DFT results

PBEsol gives CaMg2Bi2 in P-3m1 (temperature: 300) a lattice thermal conductivity κ_l parallel to c at T = 300 K from Boltzmann transport calculations with the PBEsol functional of 4.15 W/mK. Experimentally, it has a thermal conductivity of 2.9 W/(m K) (polycrystal, 302 K, less the electrons' part).

r2SCAN gives a (110)-oriented surface of K5Li3Ti8O8(AsO4)8 in #1 a surface energy γ of 0.68 J m-2.

r2SCAN gives Sc3Ti5N8 in R-3m a ΔH_f of -2.03 eV atom⁻¹.

r2SCAN+U predicts that A-site-ordered perovskite SmCu3Fe4O12 has a ΔH_f of -1.57 eV atom⁻¹.

r2SCAN predicts that VIr5 in #65 has a ΔH_f of -0.36 eV atom⁻¹.

r2SCAN predicts that Zn2SnSiN4 in #31 has a calculated smallest direct gap of 1.60 eV.

revTPSS predicts that Co2NiGe2 in Pmma has a ΔH_f of -0.31 eV atom⁻¹.

HSE06+D3 gives GeAs2S4 in #166 a calculated smallest direct gap of 1.08 eV, a density ρ of 4.35 g/cm^3 and an energy relative to the most stable decomposition products of 146 meV atom⁻¹.